Pb₂AsI in R3m, point defect Sn_As, substituted fraction x = 1/7; r2SCAN meta-GGA; substitution energy: 0.95 eV
NbO (niobium oxide) in Pm-3m; r2SCAN meta-GGA; density of states N(E) averaged over approximately E_F ± 0.4 eV: 0.368 states/eV per atom
VGe2O6 in C2/c, (001) surface, 5.2 Å film; DFT-LDA; total magnetic moment per atom: 0.00 μ_B/atom
Cd₂Mn₃O₈ (cadmium manganese oxide) in C2/m, point defect S_O (site 1 of 3), substituted fraction x = 1/16; DFT-LDA (remark: not the ground state); net magnetic moment of the simulation cell (spin only): 18 μ_B; maximum spin magnetic moment on a single atom: 3.005 μ_B
NbV₂Ga₂ intermetallic in C2/m; DFT (PBEsol); Debye temperature (elastic): 414.5 K
MgLaCuGa intermetallic in F-43m, point defect Ag_Mg, substituted fraction x = 1/8; r2SCAN+SOC; density of states N(E) averaged over approximately E_F ± 0.4 eV: 0.393 states/eV per atom
BaScAs (barium scandium arsenide) in P4/nmm, (101) facet, t_film = 4.0 Å; r2SCAN+SOC; vacuum work function: 3.10 eV
Ti2TaMo6 in C2/m, (100) surface, 7.7 Å film; HISS (remark: doubtful: it includes the strain energy of another functional's geometry); surface energy per unit area: 3.22 J/m²
SbBO₃ in P-1, 2D slab, 2L; rVV10; mean distance to the closest neighbouring atom: 1.514 Å; geometric thickness (center to center of the outermost atoms): 10.10 Å; average interlayer spacing: 6.203 Å
Cr₂Ir intermetallic in Fd-3m, point defect Cu_Cr, substituted fraction x = 1/16; HSE06 hybrid DFT; density of states N(E) averaged over approximately E_F ± 0.4 eV: 0.500 states/eV per atom
Co₂Pt₂NiRh₂ intermetallic in Pm; r2SCAN meta-GGA (remark: doubtful: it includes the strain energy of another functional's geometry); ΔE_mix vs. R3m Co₂Pt₂Ni₃ and R3m Co₂Pt₂Rh₃: 9.646 meV atom⁻¹
Y₂Zr₂O₇ (yttrium zirconium oxide) in C2/m, point defect F_O (4-fold site), substituted fraction x = 1/21; HSE06 hybrid DFT; substitution energy: 1.81 eV
Nb₆NiAu intermetallic in Pm-3; vdW-DF-cx; density of states N(E) averaged over approximately E_F ± 0.4 eV: 1.180 states/eV per atom
Ti3MoAl2 in P-3m1, (10-10) surface, 11.6 Å film; DFT (PBEsol); calculated electronic band gap: 0.00 eV
NiCu₅ intermetallic in P-3m1, (10-10) facet, t_film = 8.7 Å; r2SCAN+rVV10 (remark: doubtful: it includes the strain energy of another functional's geometry); surface energy per unit area: 2.24 J/m²
Zr3Pd2Al in P4/mmm, Hf substituting for Zr (next to 4 Al, 4 Pd and 4 Zr), 1 in 12; r2SCAN+SOC (remark: doubtful: it includes the strain energy of another functional's geometry); substitution energy: 0.14 eV
L12 FePt₃, point defect Mo_Pt, substituted fraction x = 1/24; r2SCAN meta-GGA (remark: not the ground state; doubtful); density of states N(E) averaged over approximately E_F ± 0.4 eV: 0.747 states/eV per atom; spin polarisation of the electronic states near the Fermi level: -35.13 %; net magnetic moment of the simulation cell (spin only): 34.38 μ_B; maximum spin magnetic moment on a single atom: 3.574 μ_B
Rb₂MoO₂S₂ in C2/c, point defect Nb_Mo, substituted fraction x = 1/4; BLYP+U; net magnetic moment of the simulation cell (spin only): 1.002 μ_B; maximum spin magnetic moment on a single atom: 0.284 μ_B
ScMoO₂ (scandium molybdenum oxide) in R-3m, (11-20) facet, t_film = 6.0 Å; vdW-DF-cx; E_vac − E_CBM: 1.70 eV
Cs₂Tl₃Br₅ (cesium thallium bromide) in C2/m; PET-MAD-S 1.6+D3(BJ) (machine-learned potential); heat of formation: -1.53 eV per atom
ordered Na₀.₇₅Li₀.₂₅CaTlSn in P-43m; optB88-vdW (remark: doubtful: it includes the strain energy of another functional's geometry); ΔE_mix vs. F-43m NaCaTlSn and F-43m LiCaTlSn: 0.890 meV atom⁻¹
GeO2 in Pnma, In substituting for Ge, 1 in 8; HSE06 hybrid DFT; calculated largest eigenvalue gap in the neighborhood of the Fermi level: 3.460 eV; calculated HOMO-LUMO energy gap ΔE_HL: 0.155 eV; net magnetic moment of the simulation cell (spin only): 1 μ_B; maximum spin magnetic moment on a single atom: 0.650 μ_B; vs measured: undoped GeO2 (rutile, P42/mnm): band gap = 4.6 eV (single crystal, spectroscopic ellipsometry)
CuCdAlS3 in Cm, neutral Cd-on-Al antisite, 36-atom cell, from the pure elements; HSE06 hybrid DFT (remark: doubtful: it includes the strain energy of another functional's geometry); energy of formation: 2.53 eV
C15 TaV2 in Fd-3m, Na substituting for Ta, 1 in 8; HSE12s (remark: doubtful); density of states N(E) averaged over approximately E_F ± 0.4 eV: 0.731 states/eV per atom